DFT results

orthorhombic Zr3Mg (space group Pmmm, No. 47) | r²SCAN | V/N: 22.8 A^3/atom
tetragonal CaCu2P2 (space group I4/mmm, No. 139) | PET-OMat-S (machine-learned potential) | V/N: 15.7 A^3/atom
Ba2AsI (space group R-3m) | GGA-PBEsol | V/N: 40.1 A^3/atom
orthorhombic TiW2C2 (space group Immm, No. 71) | LDA | V/N: 11.4 A^3/atom
Ba2La2Cu2S4TeSe (space group Amm2) | vdW-DF2 | V/N: 30.4 A^3/atom
cubic Mn2CoGe (space group F-43m, No. 216), (001) biaxial strain, ε = -1% | PET-OMat-S (machine-learned potential) | V/N: 11.7 A^3/atom
rhombohedral CsRb2SbF6 (space group R3, No. 146) | CAM-B3LYP | V/N: 22.2 A^3/atom
orthorhombic SnGeSi4 (space group Imm2, No. 44), pressurized to 2 GPa | GGA-PBEsol | V/N: 22.0 A^3/atom
monoclinic KRb3Zn2Se4 (space group Cm, No. 8) | r2SCAN0+SOC | V/N: 31.5 A^3/atom
NiAs-type IrSn (space group P6_3/mmc, No. 194) | r²SCAN | V/N: 19.5 A^3/atom; vs measured: volume 19.05 Å³/atom (diffraction)
HfNbMo2C4 (space group Cmmm) | r2SCAN+SOC | V/N: 11.0 A^3/atom
LaTaO4 (space group I41/a) | GGA-PBEsol | V/N: 13.8 A^3/atom; vs measured: LaTaO4 (Cmc21): volume 13.70 Å³/atom (diffraction)
rhombohedral In2CoNiSb2 (space group R3m, No. 160), (10-10) biaxial strain, ε = -1% | r2SCAN+rVV10 | V/N: 19.2 A^3/atom
cubic V3Fe (space group Pm-3n, No. 223) | r²SCAN | V/N: 12.3 A^3/atom
trigonal PdNiIn3 (space group P3m1, No. 156) | r2SCAN+rVV10 | V/N: 18.6 A^3/atom
orthorhombic ZrCu2In (space group Pmmm, No. 47) | HSE | V/N: 17.1 A^3/atom; vs measured: ZrCu2In (Fm-3m): volume 16.15 Å³/atom (diffraction)